Within PBEsol, MgRu₂Sb [Fm3̄m] is found to have a volume of 15 A^3/atom.

Within r2SCAN, ordered Ba₀.₅Sr₀.₅La₂BeO₅ [P2₁] is found to have a volume of 14 A^3/atom.

Within vdW-DF-cx, ilmenite-type TlSbO₃ [R3̄] is found to have a volume of 18 A^3/atom. Measurements on TlSbO3 (P6322) find a volume of 17.40 Å³/atom (diffraction).

Mg₁₆W₇TeO₄₀ [Fmm2] was studied in r2SCANh, where its volume equals 12 A^3/atom.

Sc₃Tl [P6₃/mmc] was studied in r2SCAN, where its volume equals 23 A^3/atom.

Within r2SCAN, BiAsO4 [I41/a] is found to have a volume of 13 A^3/atom. When it is measured, the volume is 12.58 Å³/atom (diffraction).

La₂(CN₂)₃ [C2/c] was studied in r2SCAN+rVV10, where its volume equals 14 A^3/atom.

Sr₂₆ScO₂₇ [Fm3̄m] was studied in r2SCAN0, where its volume equals 17 A^3/atom.

KMg₅Sn₂ [R3̄m] was studied in r2SCAN, where its volume equals 28 A^3/atom.

Within r2SCAN, Sc₂ZrBC₃ [P4/mmm] (non-spin-polarized) is found to have a volume of 12 A^3/atom.

Within r2SCAN, Co3Ni5 [P2/m] is found to have a volume of 11 A^3/atom.

Within r2SCAN, Mn₆Fe₇ [R3m] is found to have a volume of 13 A^3/atom.